Simulation summary

Formula	Space group	Method	Result	measured
Co3NiNaO8	C2/m	HSE06	calculated least direct gap 2.67 eV	-
SnTl2Cl2F2	I4/mmm	HSE06	calculated least direct gap 2.67 eV; calculated band gap with spin-orbit coupling 2.12 eV; calculated least direct gap with spin-orbit coupling 2.48 eV	-
MoCr2Na3O6	C2/m	HSE06	calculated least direct gap 4.07 eV	-
high quartz (silica)	-	HSE06	calculated least direct gap 7.69 eV; calculated band gap with spin-orbit coupling 7.50 eV	SiO2 (P42/mnm): optical gap = 8.75 eV (single crystal, 290 K, optical absorption threshold); SiO2 (phase not stated): band gap = 9.0 eV (300 K)
Sr(OH)2·H2O	Pmc21	HSE06	calculated least direct gap 6.36 eV; calculated band gap with spin-orbit coupling 6.32 eV	-
Co2PoO3Cl2	P21/m	HSE06	calculated least direct gap 4.07 eV; calculated band gap with spin-orbit coupling 3.55 eV	-
ScCuSrTe3	Cmcm	HSE06	calculated least direct gap 1.22 eV; calculated band gap with spin-orbit coupling 0.66 eV; calculated least direct gap with spin-orbit coupling 0.99 eV	-
Ra3Si2B6O16	P-1	r2SCAN	calculated least direct gap 5.89 eV; calculated band gap with spin-orbit coupling 5.83 eV	-
RuNiLiNa3O6	C2	HSE06	calculated least direct gap 2.46 eV	-
BaSnO3 (barium stannate)	C2/c	HSE06	calculated least direct gap 4.20 eV; calculated band gap with spin-orbit coupling 4.12 eV; calculated least direct gap with spin-orbit coupling 4.20 eV	BaSnO3 (Pm-3m): band gap = 3.15 eV (powder, diffuse reflectance); BaSnO3 (cubic perovskite, Pm-3m): smallest direct gap = 3.1 eV (single crystal, optical transmission)
CsTlSnO3	C2/c	r2SCAN	calculated least direct gap 2.68 eV; calculated band gap with spin-orbit coupling 2.37 eV	-
SnO2	Pbcn	GW (G0W0 from r²SCAN)	calculated least direct gap 3.47 eV; quasiparticle weight at valence top 0.77; quasiparticle weight at conduction bottom 0.84; calculated band gap with spin-orbit coupling 3.48 eV; calculated least direct gap with spin-orbit coupling 3.48 eV	SnO2 (P42/mnm): band gap = 3.6 eV (bulk); SnO2 (rutile, P42/mnm): band gap = 3.5 eV